{"formula": "rhombohedral CdGaInO4", "sg": "R3m, rhombohedral", "xc": "PET-MAD-S 1.6 (machine-learned potential)", "remark": "without LO-TO splitting", "highest-frequency Γ mode without LO–TO splitting [1/cm]": 623}
{"formula": "Na3AgCl3Br", "sg": "Pm-3m", "xc": "DFT-HSE06", "mean atomic volume [Å^3/atom]": 23.4}
{"formula": "tetragonal AuCsS2", "sg": "P4/mbm, tetragonal", "xc": "PET-MAD-S 1.6+D3(BJ) (machine-learned potential)", "remark": "without LO-TO splitting", "highest-frequency Γ mode without LO–TO splitting [1/cm]": 333}
{"formula": "rhombohedral AuRb2Br", "sg": "R3m, rhombohedral", "xc": "DFT-HSE06", "mean atomic volume [Å^3/atom]": 43.8}
{"formula": "Y2InGa", "sg": "Amm2", "xc": "DFT (LDA)", "density of states N(E) averaged over approximately E_F ± 0.2 eV [states/eV per atom]": 0.865}
{"formula": "η-Sn4Au", "sg": "Ccce, orthorhombic", "xc": "HSE12s", "theoretical VBM–CBM gap [eV]": 0.00}
{"formula": "monoclinic AlCu2Sr", "sg": "C2/m, monoclinic", "xc": "DFT-PBEsol", "mean atomic volume [Å^3/atom]": 20.6}
{"formula": "tetragonal Mn3Ge", "sg": "I4/mmm, tetragonal", "case": "+0.5% (100) biaxial strain", "xc": "EV93", "remark": "not the ground state", "theoretical VBM–CBM gap [eV]": 0.00, "experiment": "unstrained Mn3Ge (phase not stated): band gap 0 eV (a metal, no gap)"}
{"formula": "monoclinic SrBa3Si2S8", "sg": "C2, monoclinic", "xc": "PET-OMat-S (machine-learned potential)", "minimum optical phonon frequency ω_min at the Γ point (imaginary modes negative) [1/cm]": 43.20}
{"formula": "monoclinic Al3Ga2As5", "sg": "Cm, monoclinic", "xc": "DFT-PBEsol", "mean atomic volume [Å^3/atom]": 22.8}
{"formula": "tetragonal Cu3Ti", "sg": "I4/mmm, tetragonal", "case": "lattice parameters set to TiAl3 values", "xc": "DFT-HSE06", "remark": "without LO-TO splitting", "highest-frequency Γ mode without LO–TO splitting [1/cm]": 203}
{"formula": "tetragonal WZn2MgP4", "sg": "I-42m, tetragonal", "xc": "DFT-PBEsol", "minimum optical phonon frequency ω_min at the Γ point (imaginary modes negative) [1/cm]": 65.13}
{"formula": "cubic AlInLa2", "sg": "Fm-3m, cubic", "xc": "DFT-PBEsol", "remark": "without LO-TO splitting", "highest-frequency Γ mode without LO–TO splitting [1/cm]": 197}
{"formula": "rhombohedral ScAsO3", "sg": "R3m, rhombohedral", "case": "lattice parameters set to YAsO3 values", "xc": "DD-RSH-CAM+SOC", "theoretical VBM–CBM gap [eV]": 6.61}
{"formula": "orthorhombic Na2GeBr2Cl2", "sg": "Cmmm, orthorhombic", "xc": "TM", "electron band mass [m0]": 0.52}
{"formula": "PrRhSi", "sg": "P4/nmm", "xc": "DFT-r2SCAN", "remark": "4f moments left out", "total magnetic moment per atom [Bohr magnetons per atom]": 0.09}
{"formula": "rhombohedral RhNb4", "sg": "R-3m, rhombohedral", "xc": "DFT-PBEsol", "remark": "doubtful", "c-axis Drude plasma frequency [eV]": 5.506}
{"formula": "tetragonal Al2ZnHf", "sg": "I4/mmm, tetragonal", "xc": "DFT-r2SCAN", "density of states N(E) averaged over approximately E_F ± 0.2 eV [states/eV per atom]": 0.596, "mean carrier speed at the Fermi energy [10⁵ m/s]": 5.401, "orientationally averaged unscreened plasma frequency [eV]": 5.674, "free-carrier plasma energy in the ab plane [eV]": 5.692, "c-axis Drude plasma frequency [eV]": 5.637, "ρ × λ (directional average) [10⁻¹⁶ Ω m²]": 9.837}
{"formula": "monoclinic AuAgCu2", "sg": "P2/m, monoclinic", "case": "lattice parameters set to Pd2AgAu values", "xc": "DFT-PBEsol", "minimum optical phonon frequency ω_min at the Γ point (imaginary modes negative) [1/cm]": 34.19}
{"formula": "GaAl2N3", "sg": "I-4m2", "case": "+1.6% uniaxial strain along [100]", "xc": "DFT-r2SCAN", "theoretical minimum vertical band gap [eV]": 3.688, "experiment": "GaAl2N3 (alloy, P63mc): band gap 4.87 eV (film, optical transmittance and reflectance)"}
{"formula": "rhombohedral Zn3MgGe2O8", "sg": "R-3m, rhombohedral", "xc": "DFT-r2SCAN", "average ε_∞": 3.879, "isotropically averaged refractive index n(λ → ∞)": 1.970, "linear birefringence (e-ray index minus o-ray index)": 0.024}
{"formula": "trigonal Nb2SrBa3O9", "sg": "P-3m1, trigonal", "case": "-1.2% (0001) biaxial strain", "xc": "DFT-PBEsol", "strain energy E_s [meV/atom]": 2.707, "direction-averaged in-plane stress σ_ip (positive for tension) [GPa]": -2.381}
{"formula": "tetragonal GaIn3As4", "sg": "P-4m2, tetragonal", "xc": "HISS", "theoretical VBM–CBM gap [eV]": 0.80, "experiment": "In0.75Ga0.25As (alloy, F-43m): band gap 0.57 eV (12 K, band-to-band photoluminescence peak)"}
{"formula": "trigonal Y3AsS2", "sg": "P-3m1, trigonal", "xc": "DFT-r2SCAN", "mean atomic volume [Å^3/atom]": 22.3}
{"formula": "Rb2CsNbSe4", "sg": "I-42m", "xc": "SevenNet-0 (machine-learned potential)", "remark": "doubtful: it relaxed to a cell whose proportions differ from the given one's by over 8%", "compression modulus [GPa]": 12}
{"formula": "Ag2CdSnTe4", "sg": "I-42m", "xc": "DFT-PBEsol", "C44 [GPa]": 19.19, "ν (Hill average)": 0.364, "longitudinal wave speed c_L in a polycrystal [km s⁻¹]": 3.212, "polycrystalline transverse sound velocity [km s⁻¹]": 1.487, "Debye temperature from elastic constants [K]": 155.8}
{"formula": "trigonal TiSi3C4", "sg": "P3m1, trigonal", "case": "+0.8% [0001] uniaxial strain", "xc": "PBEsol+DMFT", "theoretical VBM–CBM gap [eV]": 0.96}
{"formula": "trigonal Hf2ScN3", "sg": "P-3m1, trigonal", "xc": "AM05", "mean atomic volume [Å^3/atom]": 11.3}
{"formula": "monoclinic AgBO2", "sg": "C2/c, monoclinic", "xc": "rev-vdW-DF2", "hole effective mass (harmonic mean over directions) [m0]": 1.844, "G_Hill [GPa]": 24.57, "VRH-averaged elastic modulus E [GPa]": 67.00, "relative energy E_rel (reference: C2/m structure) [meV/atom]": -2.26, "ν (Hill average)": 0.364}
{"formula": "TiIrGe", "sg": "P-6m2", "xc": "r²SCAN+SOC", "density of states N(E) averaged over approximately E_F ± 0.2 eV [states/eV per atom]": 0.642, "mean carrier speed at the Fermi energy [10⁵ m/s]": 4.276}
{"formula": "tetragonal ZnAg3Sc2Mg2", "sg": "P-4m2, tetragonal", "xc": "DFT-HSE06", "theoretical VBM–CBM gap [eV]": 0.00}
{"formula": "cubic GaAg3", "sg": "Pm-3m, cubic", "case": "+1.6% (111) biaxial strain", "xc": "DFT (LDA)", "mean atomic volume [Å^3/atom]": 16.1}